r2SCAN meta-GGA gives strontium monoaluminate (space group Fd-3m, no. 227) a shear modulus G of 33 GPa and an E of 94 GPa.

r²SCAN+rVV10 gives CrWSiO8 (space group C222_1, no. 20) a V/N of 15.4 Å³ per atom.

HSE06 hybrid DFT gives SrB2O2S2 (space group Pbcn, no. 60) a calculated smallest direct gap of 5.06 eV.

r2SCAN meta-GGA gives KVO2(SeO3) (space group P2_1, no. 4) a heat of formation of -1.83 eV per atom.

r2SCAN meta-GGA predicts that RbAgMgSnO4 (space group P21/c) has a total magnetic moment per atom of 0.00 μB/atom.

r2SCAN meta-GGA predicts that a (001) slab of CsLa4Zn2GeAsO5 (space group P2/m, no. 10) has an E_surf of 0.32 J/m².

r²SCAN+rVV10 predicts that the (0001) surface of AlAsO4 (space group R-3) has an IE (semilocal DFT) of 9.44 eV and an electron affinity (semilocal DFT) of 6.57 eV.

HSE06 hybrid DFT predicts that MgZnTa4O12 (space group Cmmm, no. 65) has a calculated E_g of 4.48 eV.

r²SCAN+rVV10 predicts that Ba11Ga9C60 (space group Cm, no. 8) has a D_calc of 4.37 g cm⁻³, an energy above the convex hull of competing phases of 64 meV/atom, an energy of cohesion of 6.57 eV per atom and a density of states at the Fermi energy of 0.26 per eV per atom.

r2SCAN meta-GGA gives Zr5In4 (space group P4/mmm, no. 123) a heat of formation of -0.39 eV per atom.

r2SCAN meta-GGA predicts that a (310) slab of Sc2InS4 (space group Fd-3m, no. 227) has a vacuum work function of 4.11 eV.

r2SCAN meta-GGA predicts that ScHf2PtGeSi (space group Cmcm, no. 63) has a B_0 of 142 GPa.

r2SCAN meta-GGA gives Mn4VN5 (space group I-4, no. 82) a V/N of 11.2 Å³ per atom.

r2SCAN meta-GGA gives Mn2FeOs5 (space group Amm2, no. 38) a heat of formation of 0.02 eV per atom.

r2SCAN meta-GGA gives the (111) surface of VAl2Ge (space group I4/mmm) an E_surf of 1.21 J/m².

r²SCAN+U gives Cr2GeSb4O13 (space group P-1) a total magnetic moment per atom of 0.00 μB/atom.

r2SCAN meta-GGA predicts that a (110) slab of Ti2CoBeAl2 (space group Cmcm, no. 63) has a vacuum work function of 4.02 eV.

r²SCAN+rVV10 gives a (10-10) slab of KSnP (space group P6_3mc, no. 186) an E_surf of 0.61 J/m².

r2SCAN meta-GGA gives MoAs2Te2 (space group P3m1, no. 156) an electronic dielectric permittivity ε_el (r2SCAN meta-GGA) of 13.68.

r2SCAN meta-GGA gives Re3MnIr4 (space group Pmma, no. 51) a total magnetic moment per atom of 0.00 μB/atom.

r2SCAN meta-GGA predicts that Ag7Au11In2 (space group R-3m, no. 166) has a V/N of 17.8 Å³ per atom.

r2SCAN meta-GGA predicts that Fe2AlB2 (space group I4_1/amd, no. 141) has a V/N of 9.1 Å³ per atom. In experiments on Fe2AlB2 (Cmmm), the volume is 9.28 Å³/atom (diffraction).

DFT (PBEsol) predicts that Hf3Ti2N6 (space group R-3m, no. 166) has a V/N of 11.6 Å³ per atom.

r2SCAN meta-GGA gives Hf3ZrC4 (space group Pm-3m, no. 221) a D_calc of 11.08 g cm⁻³, an energy of cohesion of 7.97 eV per atom and a density of states at the Fermi energy of 0.117 per eV per atom.